Computed values

## wurtzite InAs
HISS results
theoretical widest DOS gap near the Fermi level EF: 0.811 eV
theoretical ε(lowest unoccupied) − ε(highest occupied): 0.811 eV
observed: InAs (wurtzite, P63mc): band gap 0.44 eV (nanostructure, 300 K, polarized photocurrent spectroscopy)

## rhombohedral double perovskite Ba2BiTaO6, Ni_Ta, 1 of 4 replaced
PBEsol results
energy of substitution: 8.6 eV

## MgY4Te5 (space group I4/m)
LDA results
average DOS within approximately ±0.2 eV of the Fermi level: 0.593 states/eV per atom

## CsK3Sc2In2O8 (space group C2/m)
HSE06 results
mean atomic volume: 15 Å3/atom

## 5H-CaAlSi
r2SCAN+SOC results
average DOS within approximately ±0.4 eV of the Fermi level: 0.320 states/eV per atom

## CsCl-type RhAl, Zn_Rh, 1 of 32 replaced
HSE06 results
average DOS within approximately ±0.4 eV of the Fermi level: 0.205 states/eV per atom

## yttrium cobalt germanide (YCoGe) (space group P4/nmm), Co_Y^{0}, supercell size: 24 atoms, reference: pure elements
HSE06 results
remark: doubtful: it includes the strain energy of another functional's geometry
E_f: -0.8 eV

## V-Ag compound V3Ag2 (space group I4/mmm)
MACE-MPA-0 (machine-learned potential) results
remark: doubtful: it relaxed to a cell whose proportions differ from the given one's by over 8%
formation energy: 0.2 eV/atom

## hafnium titanium palladium arsenide (Hf2TiPd4As4) (space group Pm), Si_As (next to 2 Hf, 4 Pd and 1 Ti), 1 of 16 replaced
HSE06 results
theoretical ε(lowest unoccupied) − ε(highest occupied): 0.000 eV

## ScInSe2 (space group R-3m)
r²SCAN results
cell length a: 3.928 Å
lattice constant c: 22.96 Å

## Li2Ta2Se3S (space group P3m1), As_Se (site 3 of 3), 1 of 12 replaced
HSE06 results
theoretical widest DOS gap near the Fermi level EF: 0.860 eV
theoretical ε(lowest unoccupied) − ε(highest occupied): 0.000 eV

## FeCoPd4Ni10 (space group C2/m)
PBEsol results
B0: 212 GPa

## Zr4AsSe3S2 (space group C2/m)
PBEsol results
mean atomic volume: 22 Å3/atom

## BaCaBiBr (space group R-3m), (10-11) surface, 9.0 Å film
HISS results
theoretical Eg^dir: 2.291 eV

## Lu-Pb compound LuPb2 (space group I4/mmm), (101) surface, 14.5 Å thick film
MS-B86bl results
workfunction: 3.7 eV

## Ti6Co5 (space group Cmmm), neutral H interstitial, 33-atom cell
r²SCAN results
remark: doubtful
total spin magnetic moment of the cell: 8.407 Bohr magnetons
maximum site-projected spin moment: 1.225 Bohr magnetons

## Hg7Se2Te5 (space group Cm), Bi_Te (site 2 of 5), 20% Bi doping
PBEsol results
theoretical ε(lowest unoccupied) − ε(highest occupied): 0.000 eV

## hafnium tin platinum selenide (HfSnPt2Se8) (space group C2/m), Va_Se^{0} (site 2 of 4), supercell size: 24 atoms, reference: pure elements
r2SCAN+rVV10 results
E_f: 2.1 eV

## SrCu2GeSe4 (space group Ama2), Bi_Ge, 1 of 4 replaced
HSE06 results
theoretical widest DOS gap near the Fermi level EF: 1.197 eV
theoretical ε(lowest unoccupied) − ε(highest occupied): 0.000 eV

## Cu-Al-Ag compound Cu12Al3Ag (space group C2/m)
PET-OMAD-S (machine-learned potential) results
remark: doubtful
mixing energy relative to Cu3Al and Cu3Ag in the Immm structure: 3.946 meV per atom

## Ru2Co3NiAl6 (space group Pmmm), neutral Al vacancy (next to 6 Al, 4 Co and 4 Ru), 24-atom cell, from the pure elements
PBEsol results
E_f: 4.3 eV

## rubidium indium iodide (RbIn4I5) (space group I4/m), (100) surface, 10.9 Å thick film
HISS results
theoretical band-gap energy: 2.9 eV

## rubidium lithium aluminum fluoride (Rb2LiAlF6) (space group P-3m1), (11-20) surface, 8.8 Å thick film
r²SCAN results
ionization potential: 7.6 eV

## In2Al2N3Sb (space group Pm)
r2SCAN+D3(BJ) results
average DOS within approximately ±0.4 eV of the Fermi level: 0.130 states/eV per atom

## Co3Ni (space group I4/mmm), (100) surface, 7.0 Å film
EAM (force field) results
E_surf: 2.0 J/m2

## AlB2-type MoB2
optB88-vdW results
average DOS within approximately ±0.4 eV of the Fermi level: 0.516 states/eV per atom

## hafnium cobalt silicide (HfCoSi) (space group Pnma), (010) surface, 9.5 Å thick film
r2SCAN+rVV10 results
workfunction: 4.5 eV

## Sr2NiO3Cl (space group P4/nmm)
PBEsol results
mean atomic volume: 15 Å3/atom

## L12 TiAl3, Na_Ti, 1 of 8 replaced
r²SCAN results
average DOS within approximately ±0.4 eV of the Fermi level: 0.452 states/eV per atom

## copper cadmium indium sulfide (CuCd2InS4) (space group I-42m), (100) surface, 8.5 Å thick film
r²SCAN results
ionization potential: 5.1 eV

## NaScAsPO7 (space group P1)
MACE-MPA-0 (machine-learned potential) results
B0: 97 GPa

## Cu4Hg2Ge2Te3S5 (space group Pm)
r²SCAN results
calculated density: 6.049 g/cm^3
average nearest-neighbor distance: 2.383 Å
cell length a: 6.674 Å
b: 8.113 Å
lattice constant c: 6.812 Å
lattice angle β of the conventional cell: 90.02 °